According to GGA-PBEsol, HfSi2O6 (Cm, monoclinic) has a formation energy of -2.81 eV per atom. At the GGA-PBEsol level, Ag2HgGeS2Te2 (C2, monoclinic) shows a Voigt–Reuss–Hill shear modulus of 14.72 GPa, an E_Hill of 39.90 GPa, a Hill-averaged Poisson ratio of 0.355, a polycrystalline longitudinal sound velocity of 3.201 km/s, a polycrystalline transverse sound velocity of 1.518 km/s and a Debye temperature ΘD from the average sound velocity of 171.1 K. At the GGA-PBEsol level, K2AcLuSe4 (P2/m) shows a V/N of 30.3 A^3/atom. At the HSE level, ZrO2 (P4_2/nmc, tetragonal) shows a calculated smallest direct gap of 5.772 eV. As measured, ZrO2 (tetragonal, P42/nmc) has a smallest direct gap of 5.87 eV (film, nanostructure, 5 nm layers in Al2O3 nanolaminate, Al2O3 absorption subtracted, optical transmission and reflection). At the PET-OMat-S (machine-learned potential) level, NiGeN2 (P6_3/mmc, hexagonal) shows a C44 of 117.7 GPa, a Hill-averaged Poisson ratio of 0.246, a polycrystalline longitudinal sound velocity of 6.980 km/s, a polycrystalline transverse sound velocity of 4.049 km/s and a Debye temperature ΘD from the average sound velocity of 611.3 K. At the HSE level, Zr3ScIn2Al2 (I4mm, tetragonal) shows a polycrystalline longitudinal sound velocity of 5.380 km/s, a polycrystalline transverse sound velocity of 3.122 km/s and a Debye temperature ΘD from the average sound velocity of 376.8 K. At the HISS level, ordered In0.25Ga0.75As (Pmm2, orthorhombic) shows a calculated smallest direct gap of 1.433 eV. When In0.25Ga0.75As (alloy, F-43m) is measured, the band gap is 1.18 eV (film, strained on GaAs, optical measurement). At the PBE0+SOC level, Sc2Se3 (Pnma, orthorhombic) (+1.5% biaxial strain in the (001) plane) shows a calculated smallest direct gap of 1.513 eV, a strain energy of 4.137 meV per atom and a mean in-plane normal stress in the tension-positive convention of 2.045 GPa. As measured, unstrained Sc2Se3 (Fddd) has a band gap of 2.13 eV. At the r²SCAN level, Cs3SO4F (P-43m, cubic) (remark: doubtful) shows a mh* (harmonic average over directions) of 2.942 m0. According to r²SCAN, Ba6TiO8 (Fm-3m, cubic) has a calculated electronic band gap of 2.40 eV. According to GGA-PBEsol, β-Ti3Au (Pm-3n, cubic) has a V/N of 16.0 A^3/atom. Experiment gives Ti3Au (Pm-3n) a volume of 16.54 Å³/atom (diffraction). At the PET-MAD-S 1.6 (machine-learned potential) level, Hg2SnSiAs4 (I-4, tetragonal) (+2% biaxial strain in the (001) plane) shows a V/N of 26.7 A^3/atom. According to r²SCAN, V5Al (Cmmm, orthorhombic) has a unit-cell edge length a of 4.320 Å, a b-axis length of 12.37 Å, a c of 3.048 Å, a crystal density of 5.744 g/cm^3 and a mean nearest-neighbour distance of 2.515 Å. At the MACE-MPA-0 (machine-learned potential) level, Pb4Se2STe (Cmmm, orthorhombic) shows a formation energy of -0.52 eV per atom. At the HSE level, In2Sb (P63/mmc) (on the lattice of In2Bi) (remark: without LO-TO splitting) shows a highest Γ-point phonon frequency of 98 cm⁻¹. At the PET-OMat-S+D3(BJ) (machine-learned potential) level, SbAs3S2Se4 (Cm) shows a formation energy of -0.18 eV per atom.